{"compound": "trigonal GaIn2Se2Te", "space_group": "P3m1", "system": "-0.8% axial strain in the [11-20] direction", "method": "rVV10", "atomic volume [A^3/atom]": 31}
{"compound": "ZnPS3", "space_group": "R-3", "method": "r2SCAN+D3(BJ)", "atomic volume [A^3/atom]": 20}
{"compound": "hexagonal LaZnSi (lanthanum zinc silicide)", "space_group": "P-6m2", "system": "+1% equibiaxial strain in (0001)", "method": "HSE06", "atomic volume [A^3/atom]": 23}
{"compound": "Hf3O", "space_group": "R-3c", "method": "HISS", "atomic volume [A^3/atom]": 17}
{"compound": "orthorhombic Al2Ga2N3P", "space_group": "Cmm2", "system": "+1% equibiaxial strain in (001)", "method": "r2SCAN", "atomic volume [A^3/atom]": 13}
{"compound": "GeSiC2", "space_group": "P-4m2", "system": "at 4 GPa", "method": "GFN1-xTB (tight binding)", "atomic volume [A^3/atom]": 12}
{"compound": "tetragonal intermetallic TiPd4", "space_group": "I4/m", "method": "HSE06", "atomic volume [A^3/atom]": 15}
{"compound": "monoclinic Ca2HfZrSb4 (calcium hafnium zirconium antimonide)", "space_group": "P2/m", "method": "MACE-MPA-0 (machine-learned potential)", "atomic volume [A^3/atom]": 28}
{"compound": "monoclinic Cd2S3SeSn2", "space_group": "Cm", "method": "HSE06", "atomic volume [A^3/atom]": 25}
{"compound": "monoclinic AsGe5Ta3", "space_group": "C2", "method": "HISS", "atomic volume [A^3/atom]": 16}
{"compound": "trigonal intermetallic PtZn2", "space_group": "P-3m1", "method": "PBEsol", "atomic volume [A^3/atom]": 14}
{"compound": "LuS2", "space_group": "C2/m", "method": "r2SCAN", "atomic volume [A^3/atom]": 22}
{"compound": "Ni3Sb", "space_group": "I4/mmm", "measured": "Ni3Sb (Pmmn): volume 13.02 Å³/atom (diffraction)", "method": "HSE06", "atomic volume [A^3/atom]": 12}
{"compound": "chalcopyrite AgSe2Tl", "space_group": "I-42d", "measured": "AgSe2Tl (P-31m): volume 28.01 Å³/atom (diffraction)", "method": "MS-PBEl", "atomic volume [A^3/atom]": 30}
{"compound": "tetragonal BiCa2MgN", "space_group": "P4/mmm", "method": "WC", "atomic volume [A^3/atom]": 21}
{"compound": "tetragonal intermetallic Pt2Cu5Ni", "space_group": "I4/mmm", "system": "+1% equibiaxial strain in (100)", "method": "PET-OMAD-S (machine-learned potential)", "atomic volume [A^3/atom]": 12}
{"compound": "tetragonal Cl2Cs2GeI2", "space_group": "I4/mmm", "method": "PBEsol", "atomic volume [A^3/atom]": 37}
{"compound": "Ti5Al2", "space_group": "C2/m", "system": "at 6 GPa", "method": "HSE06", "atomic volume [A^3/atom]": 16}
{"compound": "BaPdO3", "space_group": "C2/m", "method": "PBEsol", "atomic volume [A^3/atom]": 15}
{"compound": "CoTe2", "space_group": "Pa-3", "measured": "CoTe2 (Pnnm): volume 21.60 Å³/atom (diffraction)", "method": "PBEsol", "atomic volume [A^3/atom]": 20}
{"compound": "RuCu2", "space_group": "P-3m1", "method": "HSE06", "atomic volume [A^3/atom]": 13}
{"compound": "Pb3SnS4", "space_group": "C2/m", "system": "-0.75% biaxial strain in the (001) plane", "method": "PBEsol", "atomic volume [A^3/atom]": 25}
{"compound": "orthorhombic intermetallic WRu2Ag", "space_group": "Cmcm", "method": "r2SCAN", "atomic volume [A^3/atom]": 15}
{"compound": "tetragonal intermetallic MgScCu", "space_group": "I4mm", "method": "optPBE-vdW", "atomic volume [A^3/atom]": 19}
{"compound": "monoclinic intermetallic V2W", "space_group": "C2/m", "method": "HSE06", "atomic volume [A^3/atom]": 14}
{"compound": "tetragonal intermetallic Y5RuAl4", "space_group": "P4/mmm", "method": "PBEsol", "atomic volume [A^3/atom]": 22}
{"compound": "orthorhombic YGaAlAs3 (yttrium gallium aluminum arsenide)", "space_group": "C2221", "method": "r2SCAN", "atomic volume [A^3/atom]": 26}
{"compound": "tetragonal Al4As2BiN", "space_group": "I-4", "method": "HSE06", "atomic volume [A^3/atom]": 21}
{"compound": "rhombohedral Hg4MgS4Se", "space_group": "R3m", "system": "-1.6% equibiaxial strain in (0001)", "method": "PBEsol+D3(BJ)", "atomic volume [A^3/atom]": 25}
{"compound": "tetragonal HgTe (mercury telluride)", "space_group": "P42/mnm", "measured": "HgTe (F-43m): volume 33.70 Å³/atom (diffraction)", "method": "PET-MAD-S 1.6 (machine-learned potential)", "atomic volume [A^3/atom]": 38}
{"compound": "orthorhombic CuPPtS2", "space_group": "Cmc21", "method": "PBEsol", "atomic volume [A^3/atom]": 16}
{"compound": "In5AlGa2N8", "space_group": "Cm", "method": "r2SCAN+rVV10", "atomic volume [A^3/atom]": 14}